r²SCAN predicts that Rb₂CuPo₂ (Ibam) has a N(E) within ~0.2 eV of EF of 0.903 states/eV per atom.
SCAN predicts that Zr₄NiSi₄ (C2/m) has a N(E) within ~0.2 eV of EF of 0.530 states/eV per atom.
GGA-PBEsol gives V₂MoGe₂ (P4/mbm) a N(E) within ~0.2 eV of EF of 0.938 states/eV per atom, a G_VRH of 90.66 GPa, a polycrystalline Young's modulus (Hill) of 235.5 GPa, a C11 of 309.9 GPa, a C12 of 180.5 GPa and a C13 of 138.8 GPa.
r²SCAN gives MnFe3Co2Ni2 (Amm2) a N(E) within ~0.2 eV of EF of 0.810 states/eV per atom, a spin polarization ratio near the Fermi energy of -63.20 % and a maximum atom-resolved spin moment of 3.237 μ_B.
GGA-PBEsol gives LaAu₄Cd₃ (P4/mmm) a N(E) within ~0.2 eV of EF of 0.406 states/eV per atom.
r²SCAN predicts that L12 PtNi3 (Pm-3m) (-1.5% uniaxial strain along [110]) has a N(E) within ~0.2 eV of EF of 1.187 states/eV per atom, an average vF of 2.997 10⁵ m/s, a spin polarization ratio near the Fermi energy of -73.77 %, a maximum atom-resolved spin moment of 0.852 μ_B, an energy relative to the unstrained structure of 1.866 meV per atom and a uniaxial stress (+ tensile, − compressive) of -4.235 GPa.
GGA-PBEsol predicts that Zr₃Fe₂Cu (P4/mmm) has a N(E) within ~0.2 eV of EF of 0.754 states/eV per atom.
LDA predicts that MgLa₂CoC (P4/mmm) has a N(E) within ~0.2 eV of EF of 0.696 states/eV per atom.
HSE06 predicts that rock-salt zirconium mononitride (Fm3̄m) has a N(E) within ~0.2 eV of EF of 0.281 states/eV per atom, an average vF of 11.90 10⁵ m/s, a G_VRH of 164.0 GPa, a polycrystalline Young's modulus (Hill) of 410.5 GPa, a C11 of 578.1 GPa and a C12 of 123.2 GPa. As measured, it has a shear modulus of 153 GPa (rock salt, average shear modulus), a Young's modulus of 510 GPa (fcc), a C11 of 471 GPa (rock salt) and a C12 of 88 GPa (295 K, neutron scattering).
GAM gives Nb2Ru5 (R-3m) (on the lattice of Mo2Ru5) a N(E) within ~0.2 eV of EF of 1.253 states/eV per atom.
r²SCAN predicts that Hf₂Zr₂O (P4/mmm) has a N(E) within ~0.2 eV of EF of 0.681 states/eV per atom, a G_VRH of 79.07 GPa, a polycrystalline Young's modulus (Hill) of 199.5 GPa, a C11 of 219.4 GPa, a C12 of 92.02 GPa and a C13 of 104.6 GPa.
vdW-DF gives lanthanum monoantimonide (P4/mmm) (remark: doubtful) a N(E) within ~0.2 eV of EF of 0.448 states/eV per atom and an average vF of 3.545 10⁵ m/s.
r2SCAN-L gives CsCl-type PdCu a N(E) within ~0.2 eV of EF of 0.899 states/eV per atom and an average vF of 3.186 10⁵ m/s.
rVV10 predicts that MnCo2Mg3 (P4/mmm) (on the lattice of MnCo2Tl3) has a N(E) within ~0.2 eV of EF of 1.023 states/eV per atom, a spin polarization ratio near the Fermi energy of -62.13 % and a maximum atom-resolved spin moment of 3.921 μ_B.
HSE06 predicts that Ni₂Ag₂In₅Bi (P3m1) (under biaxial strain of -3% in the (0001) plane) (remark: doubtful) has a N(E) within ~0.2 eV of EF of 0.379 states/eV per atom and an energy relative to the unstrained structure of 11.72 meV per atom.
rMS-RPBEl predicts that Zn2InSb2 (I4/mmm) has a N(E) within ~0.2 eV of EF of 0.320 states/eV per atom.